First-principles data

In the lab, Ir (Fm-3m) shows a volume of 14.15 Å³/atom (diffraction). With HSEsol, we obtain for fcc Ir (space group Fm-3m) a volume of 14 Å³/atom.
With HSEsol, we obtain for CsOH (space group Cmc21) a computed band gap of 5.5 eV.
With vdW-DF2, we obtain for MnP-type IrSi (space group Pnma) a net moment of 0.0 μB/atom.
Measurements on Ag8SnSe6 (Pmn21) find a volume of 22.80 Å³/atom (diffraction). Calculations on beta-Ag8SnSe6 with r²SCAN+rVV10 (remark: it relaxed far from the starting structure) yield a volume of 23 Å³/atom.
In experiments on Cu (Fm-3m), the bulk modulus is 137.8 GPa. Calculations on Cu (space group No. 225) with OFR2 yield a bulk modulus of 164 GPa.
Experiment gives AgCl (Fm-3m) a band gap of 3.2 eV (rock-salt, 300 K, indirect). With vdW-DF2, we obtain for rock-salt AgCl (space group Fm-3m) a computed band gap of 0.9 eV.
Experimentally, FeWO4 (P2/c) has a volume of 11.13 Å³/atom (diffraction). Calculations on wolframite-type FeWO4 with GGA-PBE yield a volume of 11 Å³/atom.
Experiment gives VNi3 (I4/mmm) a = 3.55 Å (TiAl3 type (DO22)). With revTPSS, we obtain for D022 VNi3 a lattice constant a of 3.478 Å and a lattice constant c of 7.102 Å.
In the lab, Mg2GeSe4 (Pnma) shows a band gap of 2.02 eV (orthorhombic, single crystal). With LC-ωPBE, we obtain for olivine-type Mg2GeSe4 (with r2SCAN cell and atomic positions) a computed band gap of 7.1 eV.
With r²SCAN0, we obtain for rock-salt VO a computed least direct gap of 5.10 eV.
Experimentally, FeCr2S4 (Fd-3m) has a net moment of 0.269 μB/atom (at 4.2 K, by magnetometry, on a single crystal). With RPBE, we obtain for spinel FeCr2S4 (space group Fd-3m) a net moment of 0.3 μB/atom.
As measured, Y (P63/mmc) has a longitudinal speed of sound of 4280 m/s, or 4.28 km/s (α), a transverse speed of sound of 2420 m/s (α) and a Debye temperature of 219 K (hcp, 298 K, diffraction, X-ray Debye-Waller factors). With BLYP, we obtain for hcp Y a longitudinal speed of sound of 4.04 km/s, a transverse speed of sound of 2.34 km/s and a Debye temperature of 239 K.
With LDA, we obtain for scheelite-type BaWO4 a volume of 16 Å³/atom.
In the lab, K2Si4O9 (P63/m) shows a = 6.612, c = 9.51 Å (diffraction). Calculations on K2Si4O9 (space group P63/m) with r²SCAN yield a lattice constant a of 6.615 Å and a lattice constant c of 9.532 Å.
Calculations on Mo5Ge3 (space group No. 193) with HSE06 yield a lattice constant a of 7.409 Å and a lattice constant c of 5.082 Å.
In experiments on MnTe2 (Pa-3), the ordered moment is 5 μB (cubic, for Mn, 4.2 K). Calculations on pyrite-type MnTe2 with AM05 yield a spin moment of Mn of 2.21 μB.